First-principles data

## Sr3W2O9 (space group C2/c)
r2SCAN results
ε∞: 4.30
minimum optical phonon frequency at q = 0: 31 cm⁻¹
average polar-mode frequency ⟨ω⟩: 85 cm⁻¹

## Li4FeN2 (lithium nitridoferrate(II)) (space group Immm)
r2SCAN results
magnetic moment per atom: 0.57 μB per atom

## TiS (titanium monosulfide) (space group P-6m2)
r2SCAN+rVV10 results
ηQ(Ti): 0.00
⁴⁹Ti quadrupole coupling constant: 2.65 MHz

## Sn2Sb2PoTe4 (space group P-3m1)
HSE06 with spin-orbit coupling results
bandgap calculated using HSE06 with SOC: 0.13 eV
signed inversion gap at the HSE06 level (positive if normal, negative if inverted): -0.22 eV
HSE06 topologically non-trivial gap: 0.13 eV

## MgF2 (space group Pa-3)
r2SCAN results
average volume per atom: 10.0 Å3/atom
experimental value: MgF2 (P42/mnm): volume = 10.87 Å³/atom (diffraction)

## LaI5 (space group P21/m)
r2SCAN+rVV10 results
magnetic moment per atom: 0.00 μB per atom

## InI (indium(I) iodide) (space group Cmcm)
PBEsol results
average volume per atom: 34.6 Å3/atom
experimental value: volume = 37.20 Å³/atom (diffraction)

## Li3Sn2Cl7 (space group Cm)
PBEsol results
remark: without LO-TO splitting
highest phonon wavenumber at q = 0 (without LO–TO splitting): 359 cm⁻¹